Computed values

The Al_P⁰ defect (next to 2 Al, 1 Ga and 1 In) in InGaAlP₃ in Cm, #8 (36-atom simulation cell) was studied in DFT-LDA, where its highest spin moment of any atom equals 0.000 μ_B.

Within DFT-LDA, the (001) surface plane of Si-III (6.7 Å thick hydrogen-passivated film) is found to have an E_vac − E_VBM of 4.3 eV.

Within DFT (PBEsol), the (010) surface plane of MnP-type PtGe (5.6 Å thick) is found to have a specific surface energy of 1.4 J/m².

Within PBE0@PBE, a 2D sheet of 10H-PbI₂ in P3m1, #156 (2L) is found to have a theoretical band gap of 3.8 eV. When PbI2 (R-3m) is measured, the band gap is 2.8 eV (film, 2 layers, scanning tunnelling spectroscopy).

The (10-11) surface of In in R-3m (14.4 Å film) was studied in r²SCAN+D3(BJ) (remark: doubtful), where its average DOS within approximately ±0.2 eV of the Fermi level equals 0.529 states/eV per atom.

Within DFT (PBEsol), the (001) surface plane of MnNi₂Ge₂ in Cmcm, #63 (14.9 Å thick) is found to have an average DOS within approximately ±0.2 eV of the Fermi level of 0.580 states/eV per atom, a spin polarisation near the Fermi level of -0.64 % and a highest spin moment of any atom of 3.369 μ_B.

Within r²SCAN+rVV10+SOC, InI in Cmcm, #63 is found to have an atomic volume of 36 Å³ per atom. When it is measured, the volume is 37.35 Å³/atom (diffraction).

Within SevenNet-0 (machine-learned potential), ScIn3O6 in R3 is found to have a C44 of 56.28 GPa, a polycrystalline Poisson's ratio ν (Hill average) of 0.338, a longitudinal wave velocity of the polycrystalline aggregate of 6.096 km s⁻¹, a polycrystalline transverse sound velocity of 3.014 km s⁻¹ and an elastic Debye temperature θD of 428.7 K.

Within r²SCAN+D3(BJ), Al3PAsSb in Cm is found to have a theoretical largest gap near EF of 1.156 eV and a theoretical energy of the lowest unoccupied state relative to the highest occupied state of 1.156 eV.

A sheet of WSSe in P-3m1 (3 layers) was studied in LDA+SOC (remark: doubtful), where its E_vac − E_VBM equals 4.7 eV.

Ag₂AlInO₄ in P3̄1m, #162 was studied in MACE-MPA-0 (machine-learned potential), where its atomic volume equals 13 Å³ per atom.

The (11-20) surface of GaBSb2 in P3m1 (4.0 Å film) was studied in PBE+D3 (remark: doubtful: it includes the strain energy of another functional's geometry), where its specific surface energy equals 0.5 J/m².

Within optB88-vdW, a 2D sheet of WMoO₆ in Amm2, #38 (layer count 1) (remark: doubtful: the cell isn't fully relaxed) is found to have an E_vac − EF of 8.3 eV.

Within DFT (PBEsol), the Ca_K defect (11-fold site) in K₃As in P6₃/mmc, #194 (16.7% Ca-doped) is found to have a cell parameter a of 5.668 angstrom, a unit-cell edge length c of 10.17 angstrom, an average distance from the dopant site to its 11 nearest neighbors of 3.622 angstrom and a ΔV_atom/V_atom of -1.630 %.

The Sb_Se defect in MnSe₂O₆ in P2₁/c, #14 (25% Sb-doped) was studied in DFT (PBEsol), where its total spin moment ms of the cell equals 5 μ_B and its highest spin moment of any atom equals 2.554 μ_B.

Sr2TiMnO6 in Fm-3m was studied in DFT-LDA (remark: not the ground state), where its cell parameter a equals 7.591 angstrom.

The Cl_Se defect (next to 3 Pt) in TiPtS₂Se₂ in P3m1, #156 (12.5% Cl-doped) was studied in r²SCAN+rVV10, where its theoretical energy of the lowest unoccupied state relative to the highest occupied state equals 0.000 eV.

Within PBE+D3(BJ), the (101̄0) surface plane of CuAl₃ in P3̄m1, #164 (7.2 Å thick) (remark: doubtful: it includes the strain energy of another functional's geometry) is found to have a specific surface energy of 1.1 J/m².

Within PBE+D3(BJ), the (101̄0) surface plane of δ-AuSn (15.0 Å thick) is found to have an average DOS within approximately ±0.2 eV of the Fermi level of 0.423 states/eV per atom.

The (010) surface plane of Ni₂GeSi in Pmc2₁, #26 (17.2 Å thick) was studied in DFT (PBEsol), where its E_vac − EF equals 4.4 eV.

Within revTPSS, a (112̄0) slab of InGaSb₂ (around 9 Å in thickness) is found to have a theoretical band gap of 1.0 eV.

Within PBE+D3(BJ), WMoS₂Se₂ in Cm, #8 is found to have a cell parameter a of 25.50 angstrom, a unit-cell edge length b of 3.215 angstrom and a unit-cell edge length c of 5.564 angstrom.

Within DFT (PBEsol), 3R-AgRhO₂ is found to have a theoretical largest gap near EF of 0.347 eV and a theoretical energy of the lowest unoccupied state relative to the highest occupied state of 0.347 eV. Measurements on it find a band gap of 1.7 eV (powder, diffuse reflectance).

The (110) surface of TiPtSi in F-43m (8.3 Å film) was studied in HSEsol, where its E_vac − E_CBM equals 4.0 eV.

The Au_Pb defect in La₂PbS₄ in I4̄2d, #122 (site fraction 1/4) was studied in PET-OMAD-S+D3(BJ) (machine-learned potential), where its energy of substitution equals 1.9 eV.

Within DFT (PBE), the (110) surface plane of NbC in F4̄3m, #216 (5.1 Å thick) is found to have an E_vac − EF of 3.9 eV. In experiments on NbC (Fm-3m), the work function is 3.8 eV.

Within DFT (PBE), the (010) surface plane of MgZn₂O₃ in Cmc2₁, #36 (17.0 Å thick) is found to have an E_vac − E_VBM of 6.2 eV.

NbO₂ in P6₃/mmc, #194 was studied in DFT (PBE), where its theoretical band gap equals 0.0 eV. As measured, NbO2 (I41/a) has a band gap of 0.88 eV.

Within r2SCAN meta-GGA, As substituting for O (site 3 of 3) in Ta2O5 in Cmmm (1 in 20) is found to have a total spin moment ms of the cell of 1 μ_B and a highest spin moment of any atom of 0.380 μ_B.

Within r2SCAN meta-GGA, Y₂Lu₂SO₅ in C2, #5 is found to have a ρ_calc of 6.725 g cm⁻³, an average nearest-neighbor distance of 2.230 angstrom, a cell parameter a of 10.08 angstrom, a unit-cell edge length b of 5.983 angstrom, a unit-cell edge length c of 6.583 angstrom and a β (conventional cell) of 127.2 deg.

The (001) surface plane of CoNi₂Si₆ in Immm, #71 (17.1 Å thick) was studied in PET-OMat-S (machine-learned potential), where its specific surface energy equals 1.3 J/m².

The (112̄0) surface plane of GeSiCSn in P3m1, #156 (3.7 Å thick) was studied in DFT (PBEsol), where its E_vac − E_VBM equals 4.8 eV.